formula	space group	system	method	remark	result	experiment
Al₃CoRu₂	#123	-	HSE12	-	atomic volume 12.5 Å^3/atom	-
ordered Hf₀.₅Zr₀.₅O₂	#11	-	PET-OMAD-S (machine-learned potential)	-	bulk modulus B 162 GPa	-
NiAs-type titanium monoselenide	-	-2% biaxial strain parallel to (11-20)	HISS	-	minimum optical phonon frequency ω_min at the Γ point (imaginary modes negative) 184.2 cm^-1	-
Br₃CsPd	#12	ε_biax = +4.5% in the (100) plane, all other strains zero	r2SCAN meta-GGA	-	minimum optical phonon frequency ω_min at the Γ point (imaginary modes negative) 11.52 cm^-1; direction-averaged optical dielectric constant 3.186; directionally averaged long-wavelength refractive index 1.785	-
ordered Sn₀.₇₅Ge₀.₂₅S₀.₅Se₁.₅	#156	ε_biax = +1.6% in the (0001) plane, all other strains zero	r²SCAN+D3(BJ)	-	calculated direct band gap 0.722 eV	-
HfS₃Se₅Sn₃	#156	-	rSCAN	doubtful: it includes the strain energy of another functional's geometry	heat of formation -0.74 eV per atom	-
AgGa₂Pd₂	#164	-	RPA@PBEsol	doubtful: it includes the strain energy of another functional's geometry	heat of formation -0.37 eV per atom	-
ordered GaP₀.₄As₀.₂Sb₀.₄	#160	-	DFT (PBEsol)	-	Hill-averaged shear modulus GH 36.61 GPa; Hill Young's modulus EH 92.27 GPa; elastic tensor component C11 115.7 GPa; elastic tensor component C12 42.45 GPa; elastic tensor component C13 31.77 GPa; elastic tensor component C33 134.1 GPa	-
ordered Rb₀.₅Na₀.₅GeH₃	#6	-	r2SCAN meta-GGA	without LO-TO splitting	ω_max(Γ) 1845 cm^-1	-
NbSi5Mo2Ru4	I4/mmm	-	r²SCAN+SOC	-	density of states within about 0.4 eV of the Fermi energy 0.459 states/eV per atom	-
MgScCoNi3	R3m	-	DFT (PBEsol)	-	heat of formation -0.35 eV per atom	-
O₅RuW	#107	-	DFT-LDA	-	density of states within about 0.2 eV of the Fermi energy 0.714 states/eV per atom; largest local magnetic moment (spin contribution) 0.000 μB	-
Sc3InAl2N6	P3m1	-	DFT (PBEsol)	doubtful	phonon thermal conductivity along the c-axis at 300 K 6.747 W m⁻¹ K⁻¹	-
MgPtTiZn	#216	-	SOGGA11	-	elastic tensor component C44 80.69 GPa; VRH Poisson's ratio 0.321; longitudinal sound velocity vl (polycrystalline) 4.602 km s⁻¹; transverse wave speed cT in a polycrystalline solid 2.361 km s⁻¹; elastic Debye temperature θD 311.2 K	-
Mn₄ScTi	#216	ε_biax = -3% in the (111) plane, all other strains zero	DFT (PBEsol)	-	minimum optical phonon frequency ω_min at the Γ point (imaginary modes negative) 191.4 cm^-1	-
BrCN	#59	at 6 GPa	DFT-LDA	without LO-TO splitting	ω_max(Γ) 2208 cm^-1	BrCN (Pmmn) at ambient pressure: highest zone-centre phonon = 2190 cm⁻¹ (polycrystal, 78 K, Raman)
Ag₂Cu₂YZn₂	#44	-	r2SCAN meta-GGA	-	density of states within about 0.4 eV of the Fermi energy 0.409 states/eV per atom; ω_max(Γ) of the simulation cell 236.6 cm^-1; E_mix (ref. YCu₄Zn₂ and YAg₄Zn₂, both I4/mmm) 30.69 meV/atom	-
Ba3SSe2	Immm	-	DFT-LDA	-	atomic volume 33.0 Å^3/atom	-
Ga5AlAs2Sb4	P3m1	-	r2SCAN meta-GGA	-	heat of formation -0.28 eV per atom	-
Ruddlesden–Popper O₇Sr₃Ti₂	#139	-	r2SCAN meta-GGA	-	heat of formation -3.44 eV per atom	-
Cs₂Hg₃S₈Ti₂	#2	-	r2SCAN meta-GGA	-	atomic volume 29.0 Å^3/atom	-
Mg2HgSeTe2	Cm	-	HSE06 hybrid DFT	-	calculated direct band gap 1.889 eV	-
AlCl₆K₂Li	#225	-	SevenNet-0 (machine-learned potential)	-	atomic volume 24.2 Å^3/atom	-
AlNi₆Zr	#123	at 4 GPa	MACE-MPA-0 (machine-learned potential)	without LO-TO splitting	ω_max(Γ) 305 cm^-1	-